MgCa3O4 (P-43m) (on the lattice of MgCd3O4) was studied in GAM, where its theoretical bandgap equals 3.00 eV.
NaLi2AgI4 (I-42m) (-1.5% uniaxial strain along [110]) was studied in MACE-MPA-0 (machine-learned potential), where its average volume per atom equals 37.3 Å³/atom.
CsLuSTe (R3m) was studied in WC, where its harmonic mean of the directional hole effective masses equals 0.337 m_e.
Nb3Zn2 (I4/mmm) was studied in DFT (PBEsol) (remark: without LO-TO splitting), where its highest phonon wavenumber at q = 0 (without LO–TO splitting) equals 237 cm-1.
Ta2Ru2NiCo3 (C2/m) was studied in PET-OMat-S (machine-learned potential), where its bulk modulus equals 231 GPa.
Within HSE06 hybrid DFT, MgTaSb (P4/nmm) is found to have a lowest zone-centre optic mode frequency (negative when imaginary) of 65.09 cm-1.
Within vdW-DF-C09, LaAuZn2 (R3m) is found to have a formation enthalpy of -0.41 eV/atom.
La3LuN2Se2F2 (Cm) was studied in PET-MAD-S 1.6 (machine-learned potential), where its VRH shear modulus G equals 32.74 GPa, its aggregate Young's modulus Y (VRH) equals 84.43 GPa, its frequency of the highest optical mode at Γ in the computed cell equals 524.3 cm-1, its formation energy referenced to the C2/m phases of La2NSeF and Lu2NSeF equals 54.38 meV atom⁻¹, its ν_H equals 0.289 and its polycrystalline longitudinal elastic wave velocity v_l equals 4.168 km s⁻¹.
Within LDA (VWN), Th2NAsO (P3m1) (+1.5% biaxial strain in the (0001) plane, other dimensions held) is found to have a theoretical E_g^dir of 0.970 eV.
In3P2Sb (I-4m2) (at 1 GPa) was studied in r2SCAN meta-GGA (remark: without LO-TO splitting), where its highest phonon wavenumber at q = 0 (without LO–TO splitting) equals 311 cm-1. When In3P2Sb (alloy, F-43m) is measured, the highest zone-centre phonon is 295 cm⁻¹ (film, room-temperature Raman scattering).
Ge5Sn (I-4m2) was studied in GFN1-xTB (tight binding), where its average volume per atom equals 25.5 Å³/atom.
ScAuGe (P63mc) (+0.5% uniaxial strain along [11-20]) was studied in r2SCAN meta-GGA, where its D(E) averaged from about 0.2 eV below to about 0.2 eV above E_F equals 0.317 states/eV per atom, its strain energy equals 0.183 meV atom⁻¹ and its uniaxial normal stress (compression negative) equals 0.627 GPa.
GeSbS3 (R-3) was studied in optPBE-vdW (remark: doubtful: the reference from which the result counts may be unsound), where its formation enthalpy equals -0.36 eV/atom.
In4AlSb5 (I-4m2) was studied in DFT (PBEsol) (remark: without LO-TO splitting), where its highest phonon wavenumber at q = 0 (without LO–TO splitting) equals 300 cm-1.
Within MACE-MPA-0 (machine-learned potential), MgNiO2 (I4_1/amd) (+2% biaxial strain in the (001) plane) (remark: not the ground state) is found to have a strain energy of 6.351 meV atom⁻¹ and a ⟨σ_∥⟩ (tension positive) of 5.150 GPa.
Within TM, Ti2Zr4B3C (C2) is found to have a D(E) averaged from about 0.2 eV below to about 0.2 eV above E_F of 0.544 states/eV per atom.
Ag2ZnSiS2Se2 (Fmm2) was studied in TASK, where its theoretical bandgap equals 1.88 eV.
Ru7Co (Fm-3m) was studied in HISS, where its average volume per atom equals 12.7 Å³/atom.
Within LAK, MgBeSbH (P3m1) is found to have an average volume per atom of 16.1 Å³/atom.
Within HSE06 hybrid DFT, Mg2SiO4 (P-3m1) (-2.4% uniaxial strain along [1-100]) is found to have a theoretical E_g^dir of 6.731 eV. Experiment gives unstrained Mg2SiO4 (forsterite, Pnma) a band gap of 8.8 eV (298 K, approximate value).
MgSbSe2I (C2/m) was studied in PBEsol+D3(BJ), where its average electron effective mass equals 0.30 m_e.
TaMo5 (Cmmm) was studied in DFT (PBEsol), where its lattice constant a equals 4.459 Å, its b-axis lattice constant equals 9.471 Å, its cell parameter along the c axis equals 4.450 Å, its density equals 11.68 g cm⁻³ and its mean nearest-neighbor separation equals 2.719 Å.
Within r2SCAN meta-GGA, VCu (P4/mmm) is found to have a lowest zone-centre optic mode frequency (negative when imaginary) of 197.8 cm-1.
Within rVV10, TiSe2 (R-3m) is found to have a D(E) averaged from about 0.2 eV below to about 0.2 eV above E_F of 0.311 states/eV per atom and a Fermi-surface average of v_F of 3.571 10⁵ m/s.
SrMgAsH (P3m1) was studied in RPA@r2SCAN, where its formation enthalpy equals -0.92 eV/atom.
Within r2SCAN meta-GGA, RhNiSb (P4/nmm) is found to have a D(E) averaged from about 0.2 eV below to about 0.2 eV above E_F of 0.159 states/eV per atom, a direction-averaged Drude plasma frequency of 3.288 eV, an ab-plane unscreened plasma frequency of 3.476 eV, a free-carrier plasma energy in the c direction of 2.874 eV, a product of resistivity and electron mean free path, averaged over directions of 31.40 10⁻¹⁶ Ω m² and an in-plane ρ_0 × λ (⊥ c) of 28.37 10⁻¹⁶ Ω m².
YCoC (P42/mmc) was studied in HSE06 hybrid DFT, where its D(E) averaged from about 0.4 eV below to about 0.4 eV above E_F equals 0.313 states/eV per atom, its near-E_F spin polarization equals -30.55 % and its maximum spin magnetic moment on a single atom equals 2.020 μB.
Sr2RuInO6 (Fm-3m) was studied in WC (remark: not the ground state), where its maximum spin magnetic moment on a single atom equals 1.468 μB.
ScIn2N3 (P-3m1) was studied in SOGGA (remark: without LO-TO splitting), where its highest phonon wavenumber at q = 0 (without LO–TO splitting) equals 587 cm-1.
Within Hartree-Fock, AgCuCdSiS4 (I-4) (remark: doubtful: it relaxed to a cell whose proportions differ from the given one's by over 8%) is found to have a VRH shear modulus G of 20.98 GPa, an aggregate Young's modulus Y (VRH) of 54.87 GPa, an elastic stiffness c11 of 72.97 GPa, an elastic stiffness c12 of 44.04 GPa and an elastic stiffness c13 of 34.92 GPa.
Within HSE06+D3(BJ), HfSn2S4Se2 (P-3m1) (remark: without LO-TO splitting) is found to have a highest phonon wavenumber at q = 0 (without LO–TO splitting) of 355 cm-1.
chalcopyrite AgInTe2 (+2.25% uniaxial strain along [110], other dimensions held) was studied in r2SCAN meta-GGA, where its lowest zone-centre optic mode frequency (negative when imaginary) equals 30.54 cm-1.